DFT results

Q: What does PBEsol+U give for a neutral Co vacancy (site 1 of 3) in Li4Co3OF8 (Cm) (48-atom cell)?
A: The calculated largest Eg near the Fermi energy is 0.528 eV and the calculated ε(lowest unoccupied) − ε(highest occupied) is 0.459 eV.

Task: estimate the revTPSS result for a neutral Zr vacancy in Mg2Zr3O8 (P63mc) (26-atom cell).
Answer: calculated largest Eg near the Fermi energy 2.911 eV and calculated ε(lowest unoccupied) − ε(highest occupied) 0.000 eV

Task: estimate the LDA result for a neutral missing O atom (site 1 of 3) in orthorhombic ordered Sn0.75Ge0.25O2 (Immm) (24-atom cell).
Answer: calculated largest Eg near the Fermi energy 1.469 eV and calculated ε(lowest unoccupied) − ε(highest occupied) 1.469 eV

Q: What does r2SCAN+D3(BJ) give for Pb replacing Bi in monoclinic Hg3Bi2S2Cl8 (C2/m) (16.7% Pb)?
A: The calculated largest Eg near the Fermi energy is 2.905 eV and the calculated ε(lowest unoccupied) − ε(highest occupied) is 0.267 eV.
Measurements on undoped Hg3Bi2S2Cl8 (C2/m) find an optical gap of 3.26 eV (at an unstated temperature, by optical measurement).

Task: estimate the r2SCAN+D3(BJ) result for trigonal ordered SnS0.5Se1.5 (P3m1).
Answer: calculated largest Eg near the Fermi energy 0.889 eV and calculated ε(lowest unoccupied) − ε(highest occupied) 0.889 eV

Q: What does PBE0@PBE give for trigonal LaYO3 (P3m1)?
A: The calculated largest Eg near the Fermi energy is 6.585 eV and the calculated ε(lowest unoccupied) − ε(highest occupied) is 6.585 eV.

Q: What does r2SCAN give for Ca replacing Na in monoclinic NaFeO2 (C2/m) (1 in 8) (remark: doubtful: the moment doesn't fit the electron count, so bands are partly filled on this k-mesh)?
A: The calculated largest Eg near the Fermi energy is 0.827 eV and the calculated ε(lowest unoccupied) − ε(highest occupied) is 0.000 eV.

Task: estimate the AM05 result for monoclinic ordered Cs0.5Rb0.5GeBr3 (Pm).
Answer: calculated largest Eg near the Fermi energy 3.026 eV and calculated ε(lowest unoccupied) − ε(highest occupied) 3.026 eV